DFT (PBEsol) run on ordered Ga0.5Al0.5N [P3m1], (0001) plane strained biaxially by +1% finished: lattice strain perpendicular to the (0001) planes = -0.524 %
r²SCAN+rVV10 run on Ni3Au3Sn2 [R-3m] finished: density of electronic states g(E) within roughly 0.2 eV on either side of the Fermi level = 0.425 states/eV per atom
DFT (LDA) run on VCuBr2F [P2/m] (remark: doubtful: it includes the strain energy of another functional's geometry) finished: formation energy from the elements = -0.98 eV per atom
DFT (r2SCAN) run on CdCrAlO4 [Imma] finished: magnetic moment per atom = 0.43 μ_B/atom
HSE06@PBE run on LiBH8O7 [P-1] finished: theoretical electronic band gap = 6.36 eV
DFT (LDA) run on CsRe2P2 [I4/mmm] finished: formation energy from the elements = -0.27 eV per atom
SevenNet-0 (machine-learned potential) run on Li2IrReO6 [R3] finished: bulk elastic modulus = 131 GPa
DFT (r2SCAN) run on Na2CdSiO4 [C2221] finished: m_e* = 0.45 m_e
DFT (PBEsol) run on K3Cl2Br [P-6m2], P-6m2-type order, 19% pairs of dissimilar atoms (remark: doubtful: it includes the strain energy of another functional's geometry) finished: formation energy from the elements = -1.90 eV per atom
DFT (LDA) run on rubidium fluoride (RbF) [Fm-3m], +2% [110] uniaxial strain, lateral dimensions fixed (remark: without LO-TO splitting) finished: highest phonon wavenumber at q = 0 (without LO–TO splitting) = 176 cm^-1 [measured: unstrained RbF (Fm-3m): highest zone-centre phonon = 156 cm⁻¹ (far-infrared reflection)]
DFT (PBEsol) run on Mg8S5Se3 [P3m1] finished: m_e* = 0.23 m_e
MACE-MPA-0 (machine-learned potential) run on RuRhAl2 [P4/mmm], +1% [110] uniaxial strain (remark: without LO-TO splitting) finished: highest phonon wavenumber at q = 0 (without LO–TO splitting) = 356 cm^-1
DFT (PBE) run on PbWO5 [Pm] finished: hole effective mass (harmonic mean over directions) = 1.919 m_e
DFT (PBEsol) run on γ-trisilicon tetranitride [Fd-3m] finished: isotropic shear modulus μ (Hill approximation) = 254.7 GPa, Hill Young's modulus E_H = 599.3 GPa, relative energy vs. the P63/m polymorph = 78.21 meV atom⁻¹ [measured: shear modulus = 148 GPa (γ, spinel, nanoindentation), Young's modulus = 583.8 GPa (cubic spinel (gamma), ceramic, Brillouin scattering)]
DFT (PBEsol) run on ordered ZnS0.4Te0.6 [R3m], -0.75% [1-100] uniaxial strain finished: cell length a = 4.078 Å, lattice constant c = 50.25 Å, D_calc = 5.300 g/cm^3, mean nearest-neighbour (NN) spacing = 2.438 Å, shortest Zn–neighbor distance in the first coordination shell = 2.311 Å, longest Zn bond length in the first coordination shell = 2.625 Å
DFT (LDA) run on AuSbF4 [Cmmm] finished: theoretical electronic band gap = 0.38 eV